Computed values

rVV10 predicts that C6H12N2PdS4 [P-1] has a computed smallest direct gap of 2.078 eV.
HSE predicts that cubic perovskite BaTiO3 ((001) in-plane biaxial strain of -0.8%) has a computed smallest direct gap of 3.275 eV. Experimentally, unstrained BaTiO3 (Pm-3m) has a band gap of 3.41 eV (thermal gap from high-temperature equilibrium conductivity (above 600 C), conductivity minimum vs PO2).
HSE predicts that zircon-type YbAsO4 (uniaxial strain ∥ [001]: -1.5%) (remark: 4f levels left out) has a computed smallest direct gap of 6.082 eV, a hole mass (harmonic mean over directions) of 2.643 m_e, an energy relative to the unstrained cell of 2.737 meV/atom and a uniaxial stress, positive in tension of -4.555 GPa.
HSE predicts that Mg4Te3S [Amm2] has a computed smallest direct gap of 2.545 eV.
DD-r²SCANH+SOC predicts that La3TiO4Cl5 [Pnma] ((100) in-plane biaxial strain of -1%) has a computed smallest direct gap of 5.949 eV.
HSE predicts that Sr2CaGa2As4 [C2/m] ((001) in-plane biaxial strain of -2.4%) has a computed smallest direct gap of 0.458 eV.
TPSSh predicts that Be6CdHgSe8 [F-43m] (lattice parameters set to Be6CdHgS8 values) has a computed smallest direct gap of 2.836 eV and a median energy of the optical transitions of 7.225 eV.
LDA+U gives gamma-CuBr [F-43m] a computed smallest direct gap of 1.416 eV. In experiments on it, the band gap is 3.08 eV.
HSE06+D3 gives ZrP2O6H2 [P-3m1] ((0001) in-plane biaxial strain of -1.6%) a computed smallest direct gap of 6.372 eV, an energy relative to the unstrained cell of 4.554 meV/atom and a mean in-plane stress, positive in tension of -3.349 GPa.
LDA predicts that PbS [Amm2] (remark: doubtful: the gap is so narrow that the bands may be crossed or inverted) has a computed smallest direct gap of 0.603 eV. As measured, PbS (rocksalt, Fm-3m) has a smallest direct gap of 0.41 eV (300 K, direct).
HSE06+D3 predicts that Te2PtS6 [C2/m] (-0.75% uniaxial strain along [010]) has a computed smallest direct gap of 1.557 eV, an energy relative to the unstrained cell of 0.532 meV/atom and a uniaxial stress, positive in tension of -0.887 GPa.
HSE gives Ga2Al4P5As [P3m1] (-4.5% biaxial strain in the (0001) plane, other dimensions held) a computed smallest direct gap of 2.842 eV, a median energy of the optical transitions of 5.961 eV, an energy relative to the unstrained cell of 64.61 meV/atom and a mean in-plane stress, positive in tension of -11.88 GPa.
SG4 gives C4H9N5 [C2/c] ((001) in-plane biaxial strain of -0.5%) a computed smallest direct gap of 5.180 eV.
PBE0 predicts that HfSHCl [R3m] has a computed smallest direct gap of 4.145 eV.
r²SCAN gives ZrGeO4 [C2/m] (remark: doubtful: two programs disagree under PBEsol) a computed smallest direct gap of 4.463 eV.
HSE gives Ag2GeS3 [Cmc2_1] (+2.4% biaxial strain in (100), no Poisson relaxation) a computed smallest direct gap of 1.813 eV, an energy relative to the unstrained cell of 9.107 meV/atom and a mean in-plane stress, positive in tension of 2.656 GPa. Experiment gives unstrained Ag2GeS3 (Cmc21) a smallest direct gap of 2.13 eV (powder, UV-vis diffuse reflectance).
optB86b-vdW predicts that C20H17N3O3 [P1] (P = 0.5 GPa) has a computed smallest direct gap of 2.834 eV.
HSE gives Nb2Co2SiGe [P-4m2] (uniaxial strain ∥ [001]: +2.4%) a computed smallest direct gap of 1.878 eV, a hole mass (harmonic mean over directions) of 0.575 m_e, an energy relative to the unstrained cell of 7.440 meV/atom and a uniaxial stress, positive in tension of 6.792 GPa.
HSE06+D3(BJ) predicts that C4H20B4Br2N2O6 [P-1] (P = 3 GPa) has a computed smallest direct gap of 5.020 eV, a shear modulus (Hill average) of 9.75 GPa, a Young's modulus (Hill average) of 26.27 GPa and a Poisson's ratio (Hill average) of 0.347.
HSE gives KNa2YCl6 [R3] a computed smallest direct gap of 6.877 eV.
GW (G0W0@r²SCAN) predicts that Sr3MoO6 [C2/m] (uniaxial strain ∥ [010]: -2.25%) has a computed smallest direct gap of 4.181 eV.
DD-RSH-CAM predicts that 2H-YCuO2 [P6_3/mmc] has a computed smallest direct gap of 4.980 eV.
LDA predicts that Sn2SeTe [Cm] has a computed smallest direct gap of 0.663 eV.
HSE gives Ge3Si [Imm2] a computed smallest direct gap of 0.720 eV.
HSE predicts that BeCd3SeTe3 [Cm] has a computed smallest direct gap of 1.640 eV.
vdW-DF-C09 gives Cd4ZnS4Se [R3m] a computed smallest direct gap of 1.145 eV.
B3LYP gives BiSb3S2Se2Te2 [Cm] a computed smallest direct gap of 0.470 eV.
DD-r²SCANH predicts that NaH6PO6 [P212121] (at 7.5 GPa) has a computed smallest direct gap of 10.73 eV.
GW (G0W0@PBE) predicts that HfSnO4 [P-4m2] has a computed smallest direct gap of 3.409 eV.
HSE predicts that Ba2CuO2F [R-3m] has a computed smallest direct gap of 3.989 eV.
B3LYP gives Ge2As2Te5 [P-3m1] (+1.5% strain along [0001], no Poisson relaxation) a computed smallest direct gap of 1.144 eV.
rev-vdW-DF2 predicts that LiO2F [P4_2/ncm] (remark: doubtful) has a computed smallest direct gap of 1.132 eV.